DFT results

Task: estimate the GGA-PBEsol result for L12 Pt3Fe in Pm-3m (at 5 GPa) (remark: not the ground state).
Answer: magnetization M 1.1 Bohr magnetons per atom
When Fe0.25Pt0.75 (alloy, Fm-3m) at ambient pressure is measured, the saturation moment per atom is 0.94 μB (4.2 K, magnetization).

Q: What does r2SCAN meta-GGA give for PdNiLa4N4 in Cmmm (+3.6% biaxial strain parallel to (001))?
A: The E(ε) − E(0) is 30.30 meV atom⁻¹ and the mean in-plane stress (negative in compression) is 7.305 GPa.

Q: What does r2SCAN-L give for AuPd2Te6 in P-31m (-1.2% biaxial strain parallel to (0001)) (remark: doubtful)?
A: The near-Fermi-level density of states (DOS, window half-width ≈ 0.2 eV) is 0.531 states/eV per atom.

Task: estimate the GGA-PBEsol result for GaAl3In6P10 in Pm (-3% biaxial strain parallel to (100)).
Answer: cell volume per atom 22 Å³ per atom

Q: What does MACE-MPA-0 (machine-learned potential) give for BiBa2KO5 in Immm?
A: The Voigt–Reuss–Hill shear modulus is 28.75 GPa, the Young's modulus (Voigt–Reuss–Hill average) is 75.25 GPa, the Poisson's ratio νH in the Hill approximation is 0.308, the vL (polycrystal) is 4.307 km s⁻¹, the polycrystalline transverse sound velocity is 2.267 km s⁻¹ and the Debye temperature from elastic constants is 278.6 K.

Q: What does EAM (force field) give for PtNi5Fe4 in Amm2?
A: The lowest optical-branch frequency at the BZ center (negative for an imaginary mode) is 99.04 cm^-1.

Task: estimate the PET-MAD-S 1.6 (machine-learned potential) result for MoHfSi3C5 in P3m1 (remark: without LO-TO splitting).
Answer: highest Γ-point phonon frequency 901 cm^-1

Task: estimate the r2SCAN meta-GGA result for PtCo4Fe5 in P4/mmm.
Answer: magnetization M 2.2 Bohr magnetons per atom